Q: What does DFT (r2SCAN) give for ScZrCuZn (P4mm, no. 99)?
A: The average volume per atom is 17.8 A^3/atom.

In experiments on Cs2AgInCl6 (Fm-3m), the volume is 28.68 Å³/atom (213 K, diffraction).
Task: estimate the hybrid DFT (HSE06) result for cesium silver indium chloride double perovskite (Fm-3m, no. 225).
Answer: average volume per atom 29.8 A^3/atom

Q: What does DFT (r2SCAN) give for BCN (P3m1)?
A: The average volume per atom is 5.8 A^3/atom.

Task: estimate the DFT (r2SCAN) result for KLiWO4 (Cc).
Answer: average volume per atom 16.8 A^3/atom

Task: estimate the r²SCAN+rVV10 result for PbGe2S3 (P21/c, no. 14).
Answer: average volume per atom 23.0 A^3/atom

Task: estimate the DFT (r2SCAN) result for BaBeCl4 (I41/a, no. 88).
Answer: average volume per atom 25.6 A^3/atom

Q: What does DFT (r2SCAN) give for Li6NiZn2Si3 (Imm2, no. 44)?
A: The average volume per atom is 12.7 A^3/atom.

Task: estimate the DFT (PBEsol) result for LaThP2 (P4/mmm, no. 123).
Answer: average volume per atom 25.4 A^3/atom

Q: What does r²SCAN+rVV10 give for Cs2LiTl2Cl5 (I-4m2, no. 119)?
A: The average volume per atom is 28.5 A^3/atom.

Q: What does DFT (r2SCAN) give for Ti2V2AlC2N (P63/mmc, no. 194)?
A: The average volume per atom is 10.8 A^3/atom.

Q: What does r²SCAN+rVV10 give for Ca3GeSe4 (R3m)?
A: The average volume per atom is 25.6 A^3/atom.

Task: estimate the r²SCAN+rVV10 result for RaSrNH (R-3m, no. 166).
Answer: average volume per atom 21.9 A^3/atom

Q: What does vdW-DF3-opt2 give for SbOBr (P4/nmm)?
A: The average volume per atom is 19.9 A^3/atom.

Q: What does DFT (r2SCAN) give for SrCa3SnS5 (P1, no. 1)?
A: The average volume per atom is 24.6 A^3/atom.

Q: What does DFT (r2SCAN) give for Sc2Mg6SnC (P3m1, no. 156)?
A: The average volume per atom is 21.5 A^3/atom.

Task: estimate the r²SCAN+rVV10 result for Rb2Te2 (Immm, no. 71).
Answer: average volume per atom 48.3 A^3/atom

When KCO3 (P21/c) is measured, the volume is 14.96 Å³/atom (diffraction).
Task: estimate the DFT (PBEsol) result for potassium peroxydicarbonate (KCO3) (P-1, no. 2).
Answer: average volume per atom 15.9 A^3/atom

Q: What does DFT (r2SCAN) give for LaRhS3 (Cmcm, no. 63)?
A: The average volume per atom is 19.5 A^3/atom.

Q: What does DFT (r2SCAN) give for LiZnAs (P63mc)?
A: The average volume per atom is 16.6 A^3/atom.

Q: What does DFT (r2SCAN) give for CsPdH (Cmcm)?
A: The average volume per atom is 26.6 A^3/atom.

Q: What does DFT (r2SCAN) give for Sc2Hf3Ti7N12 (P4/mmm)?
A: The average volume per atom is 10.4 A^3/atom.

Task: estimate the DFT (PBEsol) result for Zr3NiIr2Bi3 (Imm2).
Answer: average volume per atom 21.4 A^3/atom

Q: What does r²SCAN+D4 give for AgScCl4 (P2/c, no. 13)?
A: The average volume per atom is 24.0 A^3/atom.

In experiments on AgInP2Se6 (P-31c), the volume is 24.26 Å³/atom (diffraction).
Q: What does r²SCAN+rVV10 give for AgInP2Se6 (R3)?
A: The average volume per atom is 24.5 A^3/atom.

Q: What does r²SCAN+rVV10 give for KTiIO6 (P312, no. 149)?
A: The average volume per atom is 14.9 A^3/atom.

Task: estimate the DFT (r2SCAN) result for hafnium carbodiimide (Hf(CN2)2) (I4/mmm, no. 139).
Answer: average volume per atom 10.9 A^3/atom

Task: estimate the DFT (r2SCAN) result for Al3VO7 (R3, no. 146).
Answer: average volume per atom 10.5 A^3/atom

Task: estimate the r²SCAN+rVV10 result for NaTlF4 (P4/mmm, no. 123).
Answer: average volume per atom 12.7 A^3/atom

Q: What does r²SCAN+rVV10 give for TiSnF6 (R-3)?
A: The average volume per atom is 14.7 A^3/atom.

Q: What does DFT (r2SCAN) give for CaNiC (P4/mmm, no. 123)?
A: The average volume per atom is 16.0 A^3/atom.

Q: What does DFT (r2SCAN) give for CaMg2Cu2 (P4/mmm, no. 123)?
A: The average volume per atom is 20.5 A^3/atom.

When GeS2 (I-42d) is measured, the volume is 22.88 Å³/atom (diffraction).
Task: estimate the r²SCAN+D4 result for tetragonal germanium disulfide (I-42d, no. 122).
Answer: average volume per atom 23.5 A^3/atom